Computed values

formula, symmetry, system, functional, remark, result, experimental value
MnFe2Ge(110) surface, F-43m, 4.0 Å film, r2SCAN meta-GGA, -, work function 4.29 eV, -
RuCo2NiAl4, P4/mmm, "point defect V_Al^{0}, 32-atom cell, from the pure elements", HSE06 hybrid DFT, doubtful: it includes the strain energy of another functional's geometry, defect formation energy 4.06 eV, -
Hf6Ir5Rh, P-1, -, HSEsol, -, density of states within about 0.4 eV of the Fermi level 0.357 states/eV per atom, -
BaWN3(001) surface, C2/m, 12.4 Å film, HSE06 hybrid DFT, -, surface energy 1.00 J/m², -
TiS2, R3m, "sheet, 5 layers", r²SCAN+D3(BJ), doubtful: the smearing may have much effect on the result, ionization potential 6.26 eV, -
RuCoCu2Al6(11-20) surface, P3m1, 6.1 Å film, HSE06 hybrid DFT, -, density of states within about 0.2 eV of the Fermi level 0.418 states/eV per atom, -
Hf2VZn(110) surface, P4/mmm, 16.2 Å film, r2SCAN meta-GGA, -, density of states within about 0.2 eV of the Fermi level 0.690 states/eV per atom; spin polarisation near the Fermi level -23.41 %; largest spin moment on one atom 2.496 μB, -
GdCuO3, R-3c, -, HSE06 hybrid DFT, -, largest spin moment on one atom 6.936 μB, -
CdZn5S3Se3, R3, "neutral Se vacancy, 24-atom cell", DFT-LDA, -, calculated widest gap near the Fermi level 1.454 eV; calculated gap between filled and empty levels 1.454 eV, -
Na2ZnTiSSe3, Cm, -, HSE06 hybrid DFT, doubtful, hole mass (harmonic mean over directions) 0.938 m_e, -
La3Bi2Te, Immm, -, GGA-PBEsol, -, energy of formation -1.27 eV per atom, -
Na3Li2RuO4, C2, -, GGA-PBEsol, -, largest spin moment on one atom 2.103 μB, -
CaV2O6, C2/m, -, GGA-PBEsol, -, lattice constant a 10.63 Å; lattice constant b 3.614 Å; lattice constant c 7.162 Å, "a = 10.049, b = 3.671, c = 7.033 Å (powder XRD, on the paper's own axes)"
C49 TiSi2, -, -, GGA-PBEsol, -, volume 13.9 Å³ per atom, TiSi2 (Fddd): volume = 14.14 Å³/atom (diffraction)
In4Ga4Te7I, Cm, close pair, HSE06 hybrid DFT, doubtful: it includes the strain energy of another functional's geometry, interaction energy of the pair (negative for attraction) 0.281 eV, -
La2Ag3Cu2, C2/m, "In substituting for Ag (11-fold site), 1 in 12", r²SCAN+SOC, -, density of states within about 0.4 eV of the Fermi level 0.576 states/eV per atom, -
PtNi4Cu4, I4/mmm, -, DFT-LDA, doubtful: it includes the strain energy of another functional's geometry, energy of formation 0.01 eV per atom, -
SrLiBiTe3, P21/m, -, LAK, doubtful: it includes the strain energy of another functional's geometry, energy of formation -0.90 eV per atom, -
KCrC4H4O10, C2/m, "neutral F interstitial, 40-atom cell, from the pure elements", r²SCAN+rVV10, doubtful: it includes the strain energy of another functional's geometry, defect formation energy -1.18 eV, -
MnFe2Ge3, Cmmm, "point defect In_Ge (site 2 of 2), 1 in 18", DFT-LDA, -, density of states within about 0.4 eV of the Fermi level 0.712 states/eV per atom; spin polarisation near the Fermi level -29.46 %; net spin moment of the cell 31.38 μB; largest spin moment on one atom 2.382 μB, -
NiGe, P6/mmm, -, DFT-LDA, -, density of states within about 0.2 eV of the Fermi level 0.635 states/eV per atom, -
Ga4AlN5, Imm2, "point defect As_N (next to 4 Ga), 1 in 25", HSE06 hybrid DFT, doubtful: it includes the strain energy of another functional's geometry, substitution energy 3.14 eV, -
Nb3As2P, Imm2, "point defect P_As^{0} (site 2 of 3), 36-atom cell", HSE06 hybrid DFT, -, density of states within about 0.4 eV of the Fermi level 0.174 states/eV per atom, -
MoFe4(110) surface, I4/m, 13.5 Å film, r2SCAN meta-GGA, doubtful, surface energy 2.79 J/m², -
Sr2ZnSb2, Cmc21, -, HSE06 hybrid DFT, -, energy of formation -0.96 eV per atom, -
MoPt6Ni5(001) surface, Immm, 17.1 Å film, r2SCAN meta-GGA, -, net moment 0.34 μB per atom, -
In2GaAl3P6, P3m1, "Pb substituting for In (site 1 of 2), 1 in 6", HSE06 hybrid DFT, -, calculated gap between filled and empty levels 0.153 eV; largest spin moment on one atom 0.119 μB, -
Cu3Nb2O8, P-1, "Cl substituting for O (site 3 of 4), 12.5% Cl", HSE06 hybrid DFT, not the ground state; doubtful, calculated widest gap near the Fermi level 0.895 eV, "Cu3Nb2O8 (P-1): band gap = 2.5 eV (film, 145 nm, 295 K, UV-vis absorption edge)"
BaSr4Zn, P4/mmm, -, PET-OMAD-S (machine-learned potential), -, volume 44.3 Å³ per atom, -
Sc2AuAl3, R-3m, "point defect In_Au, 1 in 8", GGA-PBEsol, -, density of states within about 0.4 eV of the Fermi level 0.704 states/eV per atom, -
MgGa2SiN4(100) surface, I-42m, 4.5 Å film, r2SCAN meta-GGA, -, work function 5.80 eV, -
VOF3, Cmc21, -, rVV10, -, volume 12.8 Å³ per atom, "VOF3 (P21/c): volume = 13.02 Å³/atom (183 K, diffraction)"